formula, symmetry, case, functional, remark, result, measured
MgZnSe2, Cm, "Ni substituting for Zn (site 1 of 2), under +0.8% of biaxial strain in the (10-10) plane ({211} on the underlying cubic axes), 1 in 8", N12, -, total spin magnetic moment of the cell 2.001 μ_B; highest spin magnetic moment among all atomic sites 1.137 μ_B, -
intermetallic V4Ru4Ir5, #87, "(101) slab, 10.5 Å slab", r²SCAN+SOC, -, work function 4.6 eV, -
GeSiO4, #7, "neutral point defect V_O (site 4 of 4), 24-atom simulation cell", r²SCAN, -, average outward breathing displacement of the defect's nearest neighbours -0.267 Å; maximum displacement of a host atom from its unrelaxed position 0.517 Å, -
Hf3Zr3B3N2, Cm, -, GGA-PBEsol, -, volume 14 Å^3/atom, -
BiAgOSe, #129, "(101) slab, 3.7 Å slab", r²SCAN+D3(BJ)-ATM, -, ionisation energy 4.5 eV, -
strontium zinc arsenide SrZn2As2, -, "film, in (100) orientation,, ~8 Å thick, indexed on the ordered crystal's axes, outermost As replaced by P", DFT-LDA, -, E_vac − E_CBM 3.2 eV, -
NaLi2CrO4, I-42m, "(100) surface, 5.0 Å film", GGA-PBEsol, -, calculated Eg 0.0 eV, -
Ga6In2As3PSb4, #42, -, PET-OMat-S (machine-learned potential), -, longitudinal sound speed in the polycrystalline material 4.115 km/s; polycrystalline transverse sound velocity 2.369 km/s; θD^el 258.2 K, -
LaI2 (lanthanum diiodide), #8, -, HSE06+D3(BJ), -, D(E) averaged from about 0.4 eV below to about 0.4 eV above EF 0.774 states/eV per atom, -
cobalt nickel vanadium selenide CoNiV4Se8, #2, -, MACE-MPA-0 (machine-learned potential), -, volume 18 Å^3/atom, -
hafnium niobium aluminum carbide Hf4Nb2Al3C3, #15, "point defect In_Al (site 2 of 2), substituted fraction x = 1/6", vdW-DF-cx, doubtful: it includes the strain energy of another functional's geometry, substitution energy 0.1 eV, -
CdPb3SeTe3, #8, "(010) slab, 11.0 Å slab", GGA-PBEsol, -, E_vac − E_CBM 4.1 eV, -
RbZnI3, C2/m, "(001) surface, 5.8 Å film", HSE, -, ionisation energy 6.7 eV, -
intermetallic BaRh4Sn6, #121, "(001) slab, 9.6 Å slab", optB88-vdW, -, calculated Eg 0.0 eV, -
MgHoSn, I4/mmm, -, WC, -, D(E) averaged from about 0.2 eV below to about 0.2 eV above EF 6.139 states/eV per atom; spin polarization near the Fermi level -93.74 %; highest spin magnetic moment among all atomic sites 3.598 μ_B, "ordered moment = 9.86 μB (for Ho, 2 K, neutron powder diffraction)"
intermetallic Ta2W5, #166, "point defect Mo_W (next to 4 Ta and 4 W), substituted fraction x = 1/20", HSE, -, substitution energy -0.1 eV, -
palladium selenide Pd5Se, #12, "(010) slab, 6.5 Å slab", r²SCAN+D3(BJ), -, surface energy 1.5 J m⁻², -
intermetallic V7Fe6, #166, "(10-11) slab, 8.0 Å slab", r²SCAN, doubtful, surface energy 2.7 J m⁻², -
palladium bismuth selenide Pd5BiSe, #123, "point defect Ge_Bi, substituted fraction x = 1/4", PET-OMAD-S (machine-learned potential), doubtful: it relaxed to a cell whose proportions differ from the given one's by over 8%, substitution energy -0.3 eV, -
CuPtSb, Cmce, "(001) surface, 9.7 Å film", HISS, doubtful: it includes the strain energy of another functional's geometry, surface energy 1.3 J m⁻², -
barium palladium gallium antimonide Ba2Pd4GaSb3, #115, "neutral point defect V_Sb (4-fold site), 30-atom simulation cell", HISS, -, D(E) averaged from about 0.4 eV below to about 0.4 eV above EF 0.452 states/eV per atom, -
galena (lead(II) sulfide), #225, "point defect Ir_Pb, 6.25% Ir substitution", SCAN+rVV10, -, calculated E_gap (HOMO-LUMO) 0.000 eV, -
intermetallic Co2CuAl3, #123, -, MACE-MPA-0 (machine-learned potential), without LO-TO splitting, maximum zone-center phonon frequency (no LO-TO splitting) 350 1/cm, -
hafnium gallium carbide Hf5Ga2C3, #12, "neutral point defect V_C (site 1 of 2), 30-atom host supercell, chemical potentials taken from the elemental phases", GGA-PBEsol, -, ΔEf 3.4 eV, -
PbO2 (lead dioxide), #62, "(001) slab, 14.1 Å slab", SevenNet-0 (machine-learned potential), "doubtful: the cells may differ in a second way, such as a distortion that only some of them made, so their differences needn't come from the stated change", surface energy 0.7 J m⁻², -
SrSiO3, Pna21, "(010) surface, 5.6 Å film", HSE12s, -, E_vac − E_CBM 1.3 eV, -
Zr3Ti2Pt, Cmmm, -, vdW-DF-cx, doubtful: it includes the strain energy of another functional's geometry, mixing energy relative to Ti5Pt and Zr5Pt in the Cmmm structure 16.20 meV per atom, -
intermetallic MnFe2Ni, #156, -, MS0, -, D(E) averaged from about 0.2 eV below to about 0.2 eV above EF 0.843 states/eV per atom; average Fermi velocity 3.067 10⁵ m/s; spin polarization near the Fermi level -60.24 %; highest spin magnetic moment among all atomic sites 3.610 μ_B, -
intermetallic Nb5Cr4Fe, #123, -, PET-OMat-S (machine-learned potential), -, E_form 0.0 eV per atom, -
In2AuCu3Ir2Sc8, #6, -, r²SCAN, -, E_form -0.7 eV per atom, -
AgGaSe2 (AGSe), #115, "neutral point defect Ag_Se, 32-atom host supercell, chemical potentials taken from the elemental phases", HSE, doubtful: it includes the strain energy of another functional's geometry, ΔEf 3.0 eV, -
barium scandium arsenide BaScAs, #129, "(101) slab, 7.9 Å slab", r²SCAN, -, surface energy 0.9 J m⁻², -